tetragonal ZrSiS [P4/nmm, No. 129], biaxial ε_∥ = +2.4%, (001) plane by MACE-MPA-0+D3(BJ) (machine-learned potential) => V/N 16.9 Å³ per atom; vs observed: unstrained ZrSiS (P4/nmm): volume = 16.95 Å³/atom (diffraction)
monoclinic GaNbS4 [P2/m, No. 10] by PET-OMAD-S+D3(BJ) (machine-learned potential) => V/N 18.2 Å³ per atom
Sn2GeSiO8 [I-4] by vdW-DF-cx (remark: doubtful: it includes the strain energy of another functional's geometry) => heat of formation -1.87 eV per atom
tetragonal Sr2GaNbO6 [P4/mmm, No. 123] by DFT-PBEsol (remark: without LO-TO splitting) => highest optical phonon frequency at Γ 752 cm^-1
cubic LiW2O4 [Fd-3m, No. 227], at p = 3 GPa by DFT-PBEsol => lattice parameter along the a axis 8.259 Å, density 10.35 g/cm^3, mean nearest-neighbour distance 1.855 Å, shortest O nearest-neighbour distance 1.767 Å, longest center-to-vertex distance in the O coordination polyhedron 1.767 Å, relative volume variation -1.492 %
PbSrTi2O6 [P4mm] by DFT-PBEsol => heat of formation -2.81 eV per atom
rhombohedral ordered Sc0.4In0.4Al0.2N [R3m, No. 160] by MACE-MPA-0 (machine-learned potential) (remark: without LO-TO splitting) => highest optical phonon frequency at Γ 599 cm^-1
α′-Ag3In [Pm-3m, No. 221] by DFT-PBEsol => lowest zone-centre optic mode frequency (negative when imaginary) 97.31 cm^-1
rhombohedral ordered Hg0.5Zn0.5Se0.5Te0.5 [R3m, No. 160] by DFT (LDA) (remark: doubtful: it includes the strain energy of another functional's geometry) => heat of formation -0.27 eV per atom
hexagonal MnTe [P6_3/mmc, No. 194] by DFT-PBEsol (remark: not the ground state) => density 7.274 g/cm^3, mean nearest-neighbour distance 2.769 Å, lattice parameter along the a axis 4.118 Å, c lattice constant 5.675 Å, mean bond length between the Mn site and its 8 nearest neighbours 2.786 Å; vs observed: a = 4.116, c = 6.661 Å (polycrystal, 4 K, neutron powder diffraction); MnTe (hexagonal, P63/mmc): density = 6 g/cm³ (298 K)
trigonal Na8Ag6Ni2O9 [P-3, No. 147] by PBE+U => lattice parameter along the a axis 6.786 Å, c lattice constant 9.117 Å
CsRbPb2F6 [P4/mmm] by PET-MAD-S 1.6 (machine-learned potential) => V/N 22.2 Å³ per atom
monoclinic ordered Ge0.375Si0.625 [Cm, No. 8], uniaxial [100] strain of +3% by PET-OMAD-S (machine-learned potential) => elastic strain energy 7.750 meV/atom, uniaxial stress σ (positive in tension) 3.942 GPa
rhombohedral PbCdTe2 [R-3m, No. 166], biaxial ε_∥ = +1%, (0001) plane by DFT-PBEsol (remark: doubtful) => near-Fermi-level density of states (DOS, window half-width ≈ 0.2 eV) 0.100 states/eV per atom
GaAl2PAs2 [Imm2], on the lattice of InAl2PAs2 by TPSS => m_h* (harmonic average over directions) 0.199 mₑ
tetragonal Ge3ZrHf2O9 [P4/mmm, No. 123] by DFT (LDA) (remark: doubtful) => m_e* 0.27 mₑ
GaS, sheet, on the lattice of GaSe by DFT-PBEsol => IP 6.08 eV
orthorhombic Mg6LaPd [Amm2, No. 38], at p = 1.5 GPa by PW91 (remark: doubtful) => electronic DOS g(E_F) 0.669 states/eV per atom
LiNbO3-type MnSnO3, (0001) biaxial strain, ε_∥ = +2%, ε_⊥ = 0 by SevenNet-l3i5 (machine-learned potential) => elastic strain energy 11.42 meV/atom, average of the two in-plane principal stresses (tension taken as positive) 7.169 GPa
MgCdZnO3 [P3m1], -1.5% uniaxial strain along [1-100] by CHGNet 0.3.0 (machine-learned potential) (remark: without LO-TO splitting) => highest optical phonon frequency at Γ 526 cm^-1
triclinic CuMnO2 [P-1, No. 2] by TPSS => magnetic moment per atom 0.00 μ_B/atom
hexagonal Sc2Cr3Co9As7 [P-6, No. 174] by DFT-PBE => magnetic moment per atom 0.19 μ_B/atom
rhombohedral W3Nb4 [R-3m, No. 166], lattice fixed to that of W3Mo4 by AM05 => near-Fermi-level density of states (DOS, window half-width ≈ 0.2 eV) 0.915 states/eV per atom
hexagonal ordered Na0.5Li0.5BaSb [P-62m, No. 189] by DFT-PBE => m_h* (harmonic average over directions) 0.224 mₑ